Task: estimate the SevenNet-0 (machine-learned potential) result for PdNiGeSi (space group Pmn21) (remark: doubtful: it relaxed to a cell whose proportions differ from the given one's by over 8%; without LO-TO splitting).
Answer: top zone-centre optical mode 371 cm-1

Task: estimate the DFT-HSE06 result for the AgS2Sc (11-20) surface (space group R3m) (7.5 Å film).
Answer: computed lowest direct band-gap energy E_dir 2.925 eV

Q: What does DFT-PBE give for the (0001) surface of α-quartz SiO2 (space group P3121) (7.3 Å film)?
A: The E_vac − E_CBM is 4.9 eV.
As measured, SiO2 (phase not stated) has an electron affinity of 0.9 eV.

Task: estimate the DFT (LDA) result for the Ag(Cd) defect in CdGa2GeN4 (space group I-4) (under +1.5% of biaxial strain in the (001) plane, 1 in 4) (remark: doubtful).
Answer: net μ_spin per cell 0.331 μ_B and highest spin moment of any atom 0.077 μ_B

Task: estimate the DFT-PBE result for AlGa3In2N6 (space group P1).
Answer: computed VBM–CBM gap 1.4 eV

Task: estimate the DFT-PBEsol result for the (100) surface of Ga4AlPAs4 (space group I-4m2) (8.0 Å film).
Answer: computed lowest direct band-gap energy E_dir 1.265 eV

Task: estimate the DFT-PBEsol result for O4RuTa (space group Cmmm).
Answer: length of lattice vector a 6.484 Å, lattice constant b 6.596 Å, c-axis length 3.111 Å, ρ 8.637 g/cc, average nearest-neighbor distance ⟨d_NN⟩ 1.997 Å and average distance from Ta to its 6 nearest neighbors 2.003 Å

Task: estimate the DFT-r2SCAN result for the O(N) defect (site 2 of 3) in CN3NbTi3 (space group R3m) (16.7% O).
Answer: N(E) within ~0.4 eV of E_F 0.443 states/eV per atom

Q: What does MEAM (force field) give for the Co2Mn (0001) surface (space group P-3m1) (17.9 Å film)?
A: The surface energy γ is 1.8 J/m2.

Q: What does PBE+D3(BJ) give for the rhombohedral Bi (11-20) surface (space group R-3m) (9.0 Å film)?
A: The computed VBM–CBM gap is 0.0 eV.
Measurements on bulk Bi (R-3m) find a smallest direct gap of 0.01 eV (semimetal, gap at L point, approximate).

Q: What does DFT (LDA) give for Ge5Si (space group I-4m2)?
A: The computed VBM–CBM gap is 0.5 eV.

Q: What does rev-vdW-DF2 give for a two-dimensional crystal of PdS6Ta2 (space group C2/m) (2 layers)?
A: The N(E) within ~0.2 eV of E_F is 0.152 states/eV per atom.

Task: estimate the DFT-PBEsol result for Hf3C2N (space group Immm).
Answer: atomic volume 12 Å3/atom

Task: estimate the DFT-PBE result for Co2Cu (space group P2/m).
Answer: magnetic moment 1.1 Bohr magnetons per atom

Q: What does LAK give for the Ni(Co) defect in MnP-type CoP (1 in 16)?
A: The N(E) within ~0.4 eV of E_F is 0.453 states/eV per atom.

Task: estimate the MACE-MPA-0 (machine-learned potential) result for BiBr12Cs4Nb (space group R-3m).
Answer: formation energy -1.5 eV per atom

Task: estimate the SCAN result for WMoS2Se2 (space group Cm).
Answer: directional harmonic mean hole mass ⟨1/m_h*⟩⁻¹ 0.794 m₀

Task: estimate the DFT-PBEsol result for the Ca3MnO4 (010) surface (space group C2/m) (6.6 Å film).
Answer: surface energy γ 1.3 J/m2

Task: estimate the DFT-PBEsol result for a two-dimensional crystal of Se2W.
Answer: E_vac − E_VBM 5.1 eV

Task: estimate the DFT-PBE result for the tetragonal Si2W (110) surface (space group I4/mmm) (11.3 Å film) (remark: doubtful: it includes the strain energy of another functional's geometry).
Answer: surface energy γ 2.3 J/m2

Task: estimate the rev-vdW-DF2 result for a two-dimensional crystal of SbScSe2Te (space group R3m) (1 layer) (remark: doubtful).
Answer: E_vac − E_VBM 6.3 eV

Task: estimate the DFT-r2SCAN result for the Br(S) defect (site 2 of 3) in S4Se4Sn3Ti (space group Cm) (1 in 8).
Answer: ΔE_sub -0.7 eV

Task: estimate the DFT-r2SCAN result for the Mo(Pd) defect in Co2PdSi6 (space group P-3m1) (1 in 4).
Answer: length of lattice vector a 3.747 Å, c-axis length 10.06 Å, doped-site bond distance d_avg, averaged over the 8 nearest neighbours 2.530 Å and change in cell volume per atom 0.534 %

Q: What does WC give for Li2MgMn3O8 (space group R-3m)?
A: The highest spin moment of any atom is 2.448 μ_B.
Experimentally, Li2MgMn3O8 (cation-ordered cubic spinel, P4332) has an ordered moment of 3 μB (powder, for Mn, 1.8 K, SQUID magnetisation isotherm up to 7 T).

Task: estimate the PBE+D3(BJ) result for the CuH2Li (110) surface (space group I-42d) (9.0 Å film).
Answer: E_vac − E_VBM 4.2 eV

Q: What does MEAM (force field) give for CoCu3 (space group Cmcm)?
A: The atomic volume is 12 Å3/atom.

Q: What does DFT-PBE give for the neutral Sb(Ga) defect (site 3 of 3) in AlGaSb2 (space group P3m1) (36-atom cell)?
A: The highest spin moment of any atom is 0.001 μ_B.

Q: What does DFT-PBEsol give for Al4PAs2Sb (space group Pmm2)?
A: The computed widest gap in the density of states around E_F is 0.593 eV and the computed energy gap between occupied and unoccupied states is 0.593 eV.

Task: estimate the DFT-PBEsol result for the pyrite-type Se2Zn (110) surface (4.4 Å film).
Answer: E_vac − E_VBM 5.3 eV

Task: estimate the PBEsol0 result for a two-dimensional crystal of BiSc3Se2Te4 (remark: doubtful).
Answer: E_vac − E_VBM 6.7 eV

Task: estimate the DFT-PBEsol result for InAl3O6 (space group R3).
Answer: computed VBM–CBM gap 3.6 eV

Q: What does DFT-r2SCAN give for Sn2Si3Ge5 (space group C2)?
A: The directional harmonic mean hole mass ⟨1/m_h*⟩⁻¹ is 0.114 m₀.